Computed values

Na3Sb [#63], Sn_Sb center, biaxial ε∥ = -1.2% on (11-20), doping level 1/8 by PBEsol -> theoretical ε(lowest unoccupied) − ε(highest occupied) 0.000 eV
ZnNiLa2O6 [#148], neutral Ni_Zn center, 40-atom host supercell, chemical potentials taken from the elemental phases by PBE (remark: doubtful: it includes the strain energy of another functional's geometry) -> E_f 0.69 eV
C54 TiSi2 by r²SCAN -> volume 14.0 Å^3/atom; vs measured: volume 14.14 Å³/atom (diffraction)
ordered Sn0.5Si0.5O2 [#82], Bi_Si center, 1 of 5 replaced by HSE06@PBE -> theoretical maximum gap around the Fermi energy 2.010 eV, theoretical ε(lowest unoccupied) − ε(highest occupied) 1.242 eV, total spin magnetic moment of the cell 1 Bohr magnetons, highest spin moment of any atom 0.117 Bohr magnetons
ordered Mg0.25Hg0.25Zn0.5S [#156] by PBE -> a 3.983 Å, unit-cell edge length c 13.11 Å
GaNaTe2(101) surface [#140], 10.4 Å thick by PET-OMat-S (machine-learned potential) -> surface energy per unit area 0.28 J/m²
Mg2PCl [#160], Te_Cl center, +1.2% biaxial strain in the (0001) plane (indexed on the ordered cell), 1 in 7 by PBE (remark: doubtful: the moment doesn't fit the electron count, so bands are partly filled on this k-mesh) -> total spin magnetic moment of the cell 0.556 Bohr magnetons, highest spin moment of any atom 0.038 Bohr magnetons
Cd [#225] by PW91 -> DOS near EF (about ±0.2 eV) 0.348 states/eV per atom, average Fermi velocity 15.04 10⁵ m/s
PbSiGe2 [#156] by PBE (remark: doubtful) -> average Fermi velocity 4.636 10⁵ m/s
ordered Ge0.5Si0.5O2(001) surface [#4], 7.0 Å thick by HSE06@PBE -> theoretical electronic band gap 4.64 eV
ordered Mg0.5Cd0.5S(11-20) surface [#156], 4.1 Å thick by PBE0@PBE -> theoretical min. direct gap 4.643 eV
ordered Hf0.5Ti0.5SSe [#6] by r2SCAN+D3(BJ) (remark: doubtful: the average over energy may be far from the value at the Fermi level itself, and can even change the other way) -> DOS near EF (about ±0.4 eV) 0.098 states/eV per atom
CoMoSi [#216], Ru_Co center, dopant: Ru, 25% by PBEsol -> a 5.557 Å, average nearest-neighbor distance at the 8-coordinate dopant site 2.471 Å, change in cell volume per atom 3.705 %
VTiSi4 [#5], Mn_Ti center, 1 of 6 replaced by PET-OMat-S (machine-learned potential) -> substitutional energy 1.66 eV
Pt2GeSi [Pmma] by PBE -> formation energy per atom -0.47 eV/atom
GaAl2P3 [P3m1] by HSE06 -> theoretical maximum gap around the Fermi energy 2.304 eV, theoretical ε(lowest unoccupied) − ε(highest occupied) 2.304 eV
ordered MoS1.5Te0.5 [#8] by PET-OMat-S+D3(BJ) (machine-learned potential) (remark: without LO-TO splitting) -> highest Γ-point phonon frequency 442 cm⁻¹
ordered CuIn0.25Ga0.75O2 [#10], neutral In_Ga center (site 2 of 3), 32-atom supercell by r²SCAN -> mean radial displacement of the defect's first coordination shell (positive outward) 0.127 Å, maximum atomic displacement in the host lattice 0.146 Å
Al4PAs2Sb [Pmm2] by r²SCAN -> theoretical maximum gap around the Fermi energy 0.987 eV, theoretical ε(lowest unoccupied) − ε(highest occupied) 0.987 eV
ordered Ga0.8Al0.2P, (100)-oriented film, parent-cubic {310} orientation, thickness of about 9 Å, with replacement of the outermost gallium by indium by PBE+D3 -> ionization potential 4.47 eV
BAs [P-6m2] by PBE (remark: doubtful: it includes the strain energy of another functional's geometry) -> formation energy per atom 0.37 eV/atom
ordered Mg2TiSi0.5Ge0.5O6 [#146] by rigid-ion Morse (force field) (remark: doubtful: the cell and its end members may not have kept one structure) -> alloy formation enthalpy from the R3 parent compounds Mg2TiGeO6 and Mg2TiSiO6 1.577 meV atom⁻¹
hcp Ag [P63/mmc] by PBE -> DOS near EF (about ±0.2 eV) 0.287 states/eV per atom, average Fermi velocity 13.07 10⁵ m/s
Al4AsP3 [P-43m], neutral As-on-P antisite, 32-atom cell, from the pure elements by PBE (remark: doubtful: it includes the strain energy of another functional's geometry) -> E_f 0.35 eV
AuLi3H4O4 [#8] by PBE+D3(BJ) -> volume 8.9 Å^3/atom
RuTiGe [#129] by PET-MAD-S 1.6 (machine-learned potential) -> K0 151 GPa
cubic GaAs(110) surface, 8.0 Å thick by LDA -> ionization potential 5.10 eV; vs measured: ionisation energy 5.4 eV (single crystal, (110) face, cleaved surface, photoelectric yield spectra)
HfTi2CN2(010) surface [#44], 8.7 Å thick by optB86b-vdW -> theoretical electronic band gap 0.00 eV
NaS [#157], neutral V_S center (site 2 of 2), 36-atom supercell by vdW-DF-cx -> theoretical maximum gap around the Fermi energy 1.123 eV, theoretical ε(lowest unoccupied) − ε(highest occupied) 1.123 eV
ordered AlTe0.25Se0.5S0.25 [#156], I_Se center (site 2 of 2), 1 of 8 replaced by r2SCAN+D3(BJ) -> highest spin moment of any atom 0.048 Bohr magnetons
ordered InAs0.5P0.5(11-20) surface [#156], 8.4 Å thick by MACE-MPA-0 (machine-learned potential) -> surface energy per unit area 0.45 J/m²
Ba4Se3S5 [P1], As substituting for S (site 4 of 5), 1 in 15 by PBE+D3(BJ) -> theoretical maximum gap around the Fermi energy 0.448 eV, theoretical ε(lowest unoccupied) − ε(highest occupied) 0.000 eV